DFT results

formula	space group	case	expt.	functional	remark	result
CaRh3SnGe	P-6m2, hexagonal	-	-	PBEsol	-	lattice constant a 5.699 Å; cell length c 3.869 Å; density 8.241 g cm⁻³; mean NN distance 2.643 Å
epsilon-InSe	P-6m2	+0.5% uniaxial strain along [11-20]	unstrained InSe (P-6m2): band gap = 1.31 eV (4 K, near-band-edge photoluminescence peak)	LDA	-	calculated band-gap energy 0.15 eV
BaCuZnIn	R3m, rhombohedral	-	-	BLYP	-	cell volume per atom 27.7 Å^3/atom
Ti3MnFe2	P4/mmm	-	-	r2SCAN	-	magnetic moment 0.10 μ_B/atom
ordered Ba0.5Ca0.5S	P63/mmc, hexagonal	-	-	r2SCAN	-	cell volume per atom 27.5 Å^3/atom
PbSn3Te3Se	Amm2, orthorhombic	-	-	HSE06	-	calculated E_g (direct) 0.162 eV
AgH4MoNSe4	I-4, tetragonal	at the lattice parameters of AgH4MoNS4	-	HSE06+D3	without LO-TO splitting	highest Γ-point phonon frequency 3394 cm⁻¹
ZrGe	Cmcm, orthorhombic	-	-	SCAN	-	cell volume per atom 18.6 Å^3/atom
Ga2SSe2	Imm2, orthorhombic	+1% biaxial strain parallel to (001)	-	LDA	-	strain energy 1.040 meV/atom; half-trace of the in-plane stress tensor (compression negative) 0.787 GPa
ordered Hf0.5Zr0.5O	P321, trigonal	-	-	optB88-vdW	-	formation energy per atom -2.93 eV atom⁻¹
Ge3S2Se2Te2	P3m1, trigonal	at the lattice parameters of Sn3S2Se2Te2	-	r2SCAN	-	mean density of states in a window of roughly ±0.2 eV centred on E_F 0.397 states/eV per atom
Be2SeS	Imma	-	-	HSE06+D3	-	calculated band-gap energy 3.97 eV
ordered GaP0.5Sb0.5	Cm, monoclinic	-	-	r2SCANh	-	calculated E_g (direct) 1.169 eV
InN	F-43m, cubic	+2.4% biaxial strain parallel to (001)	unstrained InN (zincblende, F-43m): band gap = 0.61 eV (direct)	HSE06	-	calculated E_g (direct) 0.299 eV
MgTiCuZn	F-43m, cubic	at 10 gigapascals	-	OFR2	-	mean density of states in a window of roughly ±0.2 eV centred on E_F 0.481 states/eV per atom; average Fermi velocity 4.445 10⁵ m/s
NaFeS3	R-3, rhombohedral	-2% biaxial strain parallel to (0001)	-	r2SCAN	-	strain component in the direction normal to (0001) 1.952 %